Compound & Symmetry & Case & Functional & Remark & Result & lab value \\
\hline
Zr2PtS6 & P-31m & +2% biaxial strain in the (0001) plane & mBJ & - & energy at which optical absorption first reaches 10 per micrometre 2.082 eV; reflectance at 589 nm 39.08 %; refractive index at 589 nm 4.256; imaginary part of the refractive index at 589 nm 0.564; refractive index at 193 nm 1.706; imaginary part of the refractive index at 193 nm 1.578 & - \\
LaHfNbO6 & P312 & - & MACE-MPA-0 (machine-learned potential) & - & K_0 130 GPa & - \\
CoRuCu10 & Pm & - & PET-OMat-S (machine-learned potential) & - & configurational energy (Cm ordering taken as zero) -0.596 meV/atom & - \\
Mg4SSe2Te & C222 & +0.8% uniaxial strain along [001] & r²SCAN & - & electron band mass 0.24 m_0 & - \\
Cu2CdGeS3Se & Cm & - & HSEsol & - & electron band mass 0.15 m_0 & - \\
HfTi2Se6 & C2/m & - & LDA & - & average DOS within approximately ±0.2 eV of the Fermi level 0.202 states/eV per atom & - \\
Cr2GaC MAX phase & P63/mmc & +2% uniaxial strain along [0001] & LAK & - & average DOS within approximately ±0.2 eV of the Fermi level 0.617 states/eV per atom & - \\
BiHfZr2N4 & P2/m & - & PBEsol & - & K_0 195 GPa & - \\
MnFe2B4 & Immm & - & LDA & doubtful & magnetocrystalline anisotropy energy (positive for an easy axis) 0.031 meV/atom; K_u 0.678 MJ/m³; μ_orb of the most magnetic element -0.008 Bohr magnetons & - \\
NiTiO3 & R32 & R32 order with 88% unlike pairs & rigid-ion Morse (force field) & not the ground state & V/N 10.2 Å³/atom & NiTiO3 (R-3): volume = 10.11 Å³/atom (diffraction) \\
rock-salt TaC & Fm-3m & +0.8% uniaxial strain along [110] & BLYP & - & average DOS within approximately ±0.2 eV of the Fermi level 0.336 states/eV per atom; Fermi velocity averaged over the Fermi surface 9.031 10⁵ m/s; E(ε) − E(0) 1.060 meV/atom; applied uniaxial stress (σ > 0 for tension) 3.756 GPa & - \\
Fr2KGaCl6 & Fm-3m & - & r²SCAN & - & V/N 31.2 Å³/atom & - \\
GdAgSe2 & I4_1md & - & HSE12 & - & maximum local spin moment 6.873 Bohr magnetons & - \\
ZrSnPt3Se10 & P3m1 & +1.6% biaxial strain in the (0001) plane & r²SCAN+D3(BJ) & - & V/N 23.1 Å³/atom & - \\
Ag3VF7 & Cm & on the lattice of Ag3MnF7 & PBEsol & - & maximum local spin moment 0.834 Bohr magnetons & - \\
ZrIr2Si & Cmcm & -1.5% biaxial strain in the (010) plane & r²SCAN & - & V/N 15.3 Å³/atom & - \\